First-principles data

* face-centered cubic Au: DFT-PBE Voigt-Reuss-Hill Poisson ratio ν_VRH 0.436, vL (polycrystal) 3.010 km/s, vt (polycrystal) 1.010 km/s, θD from the mean sound velocity 130.7 K [expt.: Poisson's ratio 0.44 (fcc), longitudinal speed of sound 3.291 km/s (298 K, quasi-isotropic), transverse speed of sound 1.2 km/s (polycrystal, 295 K), Debye temperature 170 K (fcc, 298 K)]
* rock salt MgSe (#225): DFT-PBEsol Voigt-Reuss-Hill Poisson ratio ν_VRH 0.223, vL (polycrystal) 5.427 km/s, vt (polycrystal) 3.241 km/s, θD from the mean sound velocity 392.1 K